| Formula | Symmetry | Case | Method | Remark | Result | experiment |
|---|---|---|---|---|---|---|
| Gd3In3PdRh5 | Imm2, orthorhombic | - | r2SCAN | - | magnetic moment 1.78 μB/atom | - |
| AgCu2Ni9 | C2/m, monoclinic | - | optB88-vdW | - | density of states within about 0.4 eV of the Fermi level 1.316 states/eV per atom; spin polarisation near the Fermi level -54.76 %; largest spin moment on one atom 0.622 μB | - |
| silver metaborate (AgBO2) | C2/m, monoclinic | - | r2SCAN | - | volume 12.3 Å³/atom | - |
| hexagonal chromium disilicide | - | +4.5% uniaxial strain parallel to [11-20] | MACE-MPA-0 (machine-learned potential) | without LO-TO splitting | highest zone-center phonon 421 cm-1 | CrSi2 (P6222): highest zone-centre phonon = 456 cm⁻¹ (the highest Raman-active mode, at 295 K, by Raman spectroscopy, on a single crystal) |
| cadmium metastannate (CdSnO3) | R3c, rhombohedral | - | GW (G₀W₀@HSE06) | - | computed band gap 2.98 eV | CdSnO3 (Pnma): optical gap = 3.0 eV (at an unstated temperature) |
| TaTiZn4 | P4/mmm, tetragonal | - | r²SCAN+SOC | - | volume 14.9 Å³/atom | - |
| Ta3In | P4/mmm | - | r2SCAN | - | density of states within about 0.2 eV of the Fermi level 0.528 states/eV per atom; mean Fermi velocity 4.021 10⁵ m/s; Drude plasma energy (mean over directions) 3.839 eV; Drude plasma energy (in the basal plane) 4.166 eV; Drude plasma energy (along c) 3.083 eV; resistivity times mean free path, ρλ (mean over directions) 16.98 10⁻¹⁶ Ω m² | - |
| rock-salt indium monotelluride | - | under +4.5% shear between [001] and [110] | SCAN | - | density of states within about 0.2 eV of the Fermi level 0.467 states/eV per atom; mean Fermi velocity 9.850 10⁵ m/s | - |
| IIn2LaO4 | P4/mmm, tetragonal | - | PBEsol | - | formation energy -1.83 eV/atom | - |
| Hf2S10Sn3 | P-3m1, trigonal | - | rVV10 | - | volume 23.3 Å³/atom | - |
| Hf3Nb5Ru4 | I4/mmm, tetragonal | +1% uniaxial strain parallel to [001] | r2SCAN | without LO-TO splitting | highest zone-center phonon 234 cm-1 | - |
| Pb3Si3Sn2 | Cmm2, orthorhombic | +1% (001) biaxial strain | HSE06 | - | volume 31.0 Å³/atom | - |
| Al3GaN4 | C2/m, monoclinic | - | HSE06 | - | formation energy -1.02 eV/atom | - |
| BrHOSr | P63mc, hexagonal | in the unit cell of SrHOCl | HSE06+BSE | - | refractive index at 589 nm with excitons 1.893 | - |
| Ge2PtSiSr | Fmm2, orthorhombic | - | HSE06 | - | computed band gap 0.00 eV | - |
| CuLaMgP2 | P3m1, trigonal | -2.4% (11-20) biaxial strain | PBEsol | - | lowest optical phonon at the zone centre (negative if imaginary) 100.8 cm⁻¹ | - |